L10 FePt (space group P4/mmm) was studied in DFT-LDA, where its V/N equals 13.0 Å³ per atom. When it is measured, the volume is 13.80 Å³/atom (diffraction).